VSiO3 (C2/c, No. 15) was studied in r2SCAN+rVV10, where its net magnetic moment μ equals 0.00 Bohr magnetons per atom. ordered Hf0.25Ti0.75B2 (P6/mmm, No. 191) was studied in DFT (r2SCAN), where its mass per unit volume equals 6.38 g cm⁻³, its energy relative to competing phases equals 9 meV/atom, its crystal binding energy relative to isolated atoms equals 6.92 eV per atom and its DOS at the Fermi level equals 0.12 per eV per atom. In2Cu2La (C2/m, No. 12) was studied in r2SCAN+rVV10, where its mass per unit volume equals 7.73 g cm⁻³, its energy relative to competing phases equals 31 meV/atom, its crystal binding energy relative to isolated atoms equals 3.94 eV per atom and its DOS at the Fermi level equals 0.52 per eV per atom. Within the Hubbard-I limit (on PBEsol, with multiplets scaled to measurement), SmThN2 (R-3m) is found to have a Hubbard-I f-ion valence of 3 and an energy cost of promoting an electron from the occupied bands into the f states within Hubbard-I of 1.8 eV. Within r2SCAN+rVV10, Sn4La10O3 (I4/mmm, No. 139) is found to have a net magnetic moment μ of 0.00 Bohr magnetons per atom. BiCa2F (Cmcm, No. 63) was studied in hybrid DFT (HSE06), where its computed energy gap equals 0.99 eV. Na4MgInP3O12 (R3c, No. 161) was studied in HSE06, of the electrons alone, at long wavelengths, where its birefringence δ equals 0.020 and its refractive index (RI) equals 1.571. CuSrAs (P63/mmc, No. 194) was studied in hybrid DFT (HSE06), where its E_f equals -0.94 eV per atom. Nb3SiTe6 (Pnma) was studied in r2SCAN+rVV10, where its E_f equals -0.56 eV per atom. Within GW (G0W0@r2SCAN), Ga5AgSe4S4 (P-42m, No. 111) (start: r²SCAN) is found to have a computed energy gap of 1.85 eV. BiLa3O7 (Cmcm, No. 63) was studied in DFT (r2SCAN), where its computed smallest direct band-gap energy E_g,dir equals 2.09 eV. Within Boltzmann equation in the hybrid HSE06+D3, Sn2BaP2 (R-3m, No. 166) is found to have a fractional contribution of the wave-like channel to κ_ph at room temperature (BTE, HSE06 force constants) of 1.18 % and an average fractional linewidth Γ/ω at room temperature from the HSE06 phonon BTE of 0.59 %. Within DFT (r2SCAN), Ir6Mg2B (Fm-3m, No. 225) is found to have a mass per unit volume of 16.04 g cm⁻³, an energy relative to competing phases of 43 meV/atom, a crystal binding energy relative to isolated atoms of 6.13 eV per atom and a DOS at the Fermi level of 0.71 per eV per atom. Within DFT (r2SCAN), Ga3IrY2 (P63/mmc, No. 194) is found to have a compression modulus of 96 GPa. CsTe4 (P21/c, No. 14) was studied in DFT (r2SCAN), where its net magnetic moment μ equals 0.00 Bohr magnetons per atom. Nd3Ga3Al2SnO14 (P321) was studied in DFT (r2SCAN), where its mass per unit volume equals 5.87 g cm⁻³ and its energy relative to competing phases equals 30 meV/atom. Y3CBi(130) surface (Cmcm, No. 63) was studied in DFT (r2SCAN), where its surface energy equals 0.79 J/m². Cd2MgTe3 (Cc, No. 9) was studied in TASK, where its computed direct–fundamental bandgap difference (TASK) equals 0.00 eV. aluminium antimonide was studied in hybrid DFT (HSE06), where its E_f equals -0.29 eV per atom. In experiments on it, the formation enthalpy is -12.034 kcal/mol (298 K). Within Boltzmann equation in r2SCAN+U, with Ca's mass set to 160, Mn3Ca2O8 (C2/m, No. 12) (temperature: 300, mass of: Ca, mass: 160.0) is found to have an average phonon linewidth-to-frequency ratio at room temperature from the r2SCAN+U Boltzmann transport equation with the mass of one element modified of 0.90 %, a relative coherence contribution to the lattice thermal conductivity at room temperature (BTE, r2SCAN+U, mass of one element modified) of 2.00 %, a τ_4ph⁻¹/τ_tot⁻¹ of heat-carrying modes (300 K, BTE, r²SCAN+U, modified mass for one element) of 3.0 % and a κ-weighted median phonon MFP at room temperature with mass substitution on one element (Boltzmann transport, r2SCAN with Hubbard U) of 83.1 nm. Sc8Ni2BaO15 (Cmc21, No. 36) was studied in r2SCAN+U, where its shear modulus equals 77 GPa and its Young's modulus equals 198 GPa. Within r2SCAN+rVV10, NaTeF5 (Pnma) is found to have a V/N of 14.7 Å³ per atom. Measurements on it find a volume of 15.44 Å³/atom (diffraction). Mo2Bi3SbO12 (P1, No. 1) was studied in strained cells' stresses (r2SCAN), where its longitudinal elastic constant c_l (input to AMSET) equals 98 GPa. Within r2SCAN+rVV10, for the best-conducting or the mean polarisation, Bi4Sb3Te (P-3m1, No. 164) (wavelength: 633, thickness: 10) is found to have a ħω_p of the lowest plasmon (most conductive polarisation or polarisation average) of 14.68 eV. Within r2SCAN+rVV10, 4H-PbI2 (P63mc) is found to have a r2SCAN-BTE κ_l ∥ a at room temperature of 0.87 W m-1 K-1, a lattice thermal conductivity along the b axis at room temperature (BTE, r2SCAN) of 0.87 W m-1 K-1, a κ_L,c(300 K) from DFT (r2SCAN) + phonon BTE of 0.38 W m-1 K-1, a Λ at κ_cum/κ_L = 0.5 (r2SCAN phonon BTE, 300 K) of 11.3 nm, an isotope-pure κ_ph at room temperature, averaged over directions (BTE, r2SCAN) of 0.70 W m-1 K-1 and a relative weight of four-phonon processes in the scattering of heat-conducting phonons at room temperature (r2SCAN Boltzmann transport) of 21.1 %. Bi2Mg3Te (C2/m, No. 12) was studied in r2SCAN+rVV10, where its mass per unit volume equals 6.37 g cm⁻³, its energy relative to competing phases equals 150 meV/atom, its crystal binding energy relative to isolated atoms equals 2.54 eV per atom and its DOS at the Fermi level equals 0.24 per eV per atom. Within hybrid DFT (HSE06), In4Sc2O9 (P-3c1, No. 165) is found to have a computed smallest direct band-gap energy E_g,dir of 4.19 eV and a computed band gap in the presence of spin-orbit coupling of 4.06 eV. Within DFT (PBEsol), AuCu3-type In3Y is found to have an electron-phonon resistivity at room temperature along the direction of highest conductivity of 12.74 micro-ohm cm, a resistivity anisotropy ρ_max/ρ_min of 1.00, a resistivity due to phonon scattering at 77 K, calculated with Ziman's formula of 2.48 micro-ohm cm, a temperature coefficient of resistivity (TCR) due to electron-phonon scattering at room temperature of 0.348 % per K, an electron mean free time in the Drude model at room temperature of 9.3 fs and a plasma frequency (PBEsol) of 6.44 eV. Sc2Ru5B4 (Pbam) was studied in DFT (r2SCAN), where its net magnetic moment μ equals 0.00 Bohr magnetons per atom. Within DFT (r2SCAN), CdAsP (I212121) is found to have a κ_L along the highest-κ direction at room temperature (r2SCAN, BTE) of 5.56 W m-1 K-1. Within hybrid DFT (HSE06), BaSbTe3 (P212121, No. 19) is found to have a computed energy gap of 0.66 eV. defect chalcopyrite CdAl2Te4 (I-4) was studied in DFT (r2SCAN), where its E_f equals -0.58 eV per atom.